Simulation summary

- CaFeO4 (I-4, #82), on the lattice of CaRuO4: MS-PBEl calculated Eg 1.26 eV
- V6Pd2CuAu (Amm2), -2% uniaxial strain along [001]: HSE06 calculated Eg 0.00 eV
- Rb2LiIrBr6 (P-3m1, #164), +2.4% biaxial strain in the (11-20) plane, other dimensions held: RS-DDH calculated Eg 4.38 eV
- SrCdO2 (R-3m, #166), on the lattice of SrCaO2: HSE06 calculated Eg 2.98 eV
- ordered InP0.25As0.25Sb0.5 (Pmm2, #25), +0.5% biaxial strain in the (001) plane: HSE03 calculated Eg 0.18 eV
- CuYTe2 (R3m, #160): r2SCAN calculated Eg 0.39 eV; vs experiment: CuYTe2 (low-temperature trigonal, P-3m1): band gap 0.6 eV (ceramic)
- Ti4Nb3 (R-3m, #166): mBEEF calculated Eg 0.00 eV
- Li2BiSbSe4 (P2/m, #10): HSE06 calculated Eg 1.27 eV
- wurtsalt ZnZrN2: HLE17 calculated Eg 2.42 eV
- Ti8PbGe3 (Imm2), at 2.5 GPa: LDA calculated Eg 0.00 eV
- ScPt2Ag (I4/mmm, #139): HSE12s calculated Eg 0.00 eV
- ZrBiSe (Immm, #71): LDA calculated Eg 0.00 eV
- Sc4O4I3Br (Cm): r2SCAN+D3(BJ)-ATM calculated Eg 2.30 eV
- Co3AgC (Pm-3m, #221): HSE06 calculated Eg 0.00 eV
- MgTiAu2Si2 (P-6m2), on the lattice of MgScAu2Si2: PBEsol+DMFT calculated Eg 0.00 eV
- InAlO3 (R-3): HSE06 calculated Eg 4.30 eV
- Na3Li3TePo2 (Imm2, #44), +2.25% uniaxial strain along [001]: HSE06 calculated Eg 2.46 eV
- Cs2Cd2OSe2 (C2/m, #12): LDA calculated Eg 1.50 eV
- V5Ru (Cmmm), +1.5% biaxial strain in the (100) plane: HISS+SOC calculated Eg 0.00 eV
- half-Heusler ScPdBi: HSE06 calculated Eg 0.35 eV
- Sc3RuAg2 (P4/mmm, #123), +2% uniaxial strain along [001], other dimensions held: HSE06 calculated Eg 0.00 eV
- RbLa2TlSe4 (P-6m2, #187), on the lattice of RbY2TlSe4: revPBE0 calculated Eg 2.92 eV
- NbW2VC4 (Cmm2, #35): HSE12s+SOC calculated Eg 0.00 eV
- LiCu6Ge (P-6m2), on the lattice of PdCu6Ge: r2SCAN calculated Eg 0.00 eV